Computed values

NiAl (R-3m), (10-10) surface, 8.7 Å film | LDA | work function φ: 4.62 eV; vs expt.: NiAl (CsCl structure (B2), Pm-3m): work function = 4.81 eV ((110) face, photoemission low-energy cutoff)